DFT results

Crystal & Symmetry & System & Method & Result & expt. \\
\hline
In2 Mg1 Se4 & P-1, triclinic & gap: HSE06, wavelength: 1550, thickness: 500 & r²SCAN with independent particles and HSE06's gap, at long wavelengths & long-wavelength refractive index (IPA) 2.49; independent-particle birefringence Δn in the long-wavelength limit 0.067 & - \\
B1 O3 Sb1 & P2_1/c, monoclinic & - & r2SCAN & enthalpy of formation -1.94 eV atom⁻¹ & - \\
O8 S3 & P1, triclinic & - & r²SCAN+rVV10 & enthalpy of formation -1.10 eV atom⁻¹ & - \\
MnNiAs2 & P-3m1 & transition: Néel & PBE linear response, mean field & molecular-field Néel point from a linear-response calculation 622 K & - \\
Cl2 O2 U1 & Pnma, orthorhombic & - & r2SCAN & V/N 21.6 A^3/atom & volume = 20.99 Å³/atom (diffraction) \\
S1 Tl2 & P6_3mc, hexagonal & - & r2SCAN & enthalpy of formation -0.43 eV atom⁻¹ & S1 Tl2 (R-3): formation enthalpy = -97.1 kJ/mol, or -0.335 eV/atom (298 K) \\
monoclinic Ba2BiTaO6 & - & - & a calculation of effective masses (r²SCAN on HSE06's structure, without spin-orbit coupling) & m_h* along the lightest direction 0.41 m_e; m_h* along the heaviest direction 0.49 m_e; VB1–VB2 splitting at the VBM 1.71 eV; minimum CB to CB+1 separation ΔE_min around the CBM 0.27 eV; minimum splitting between the top two valence bands near the VBM 1.47 eV & - \\
MoZn7 & Fm-3m & - & PBEsol, quasi-harmonic to first order & mean linear thermal expansivity at 300 K calculated with the PBEsol functional 15.4 ppm/K; DFT-PBEsol average linear TEC in the range 300–1000 K 15.9 ppm/K; PBEsol Grüneisen parameter γ at 300 K 1.92; PBEsol thermal pressure coefficient at 300 K 5.41 MPa/K & - \\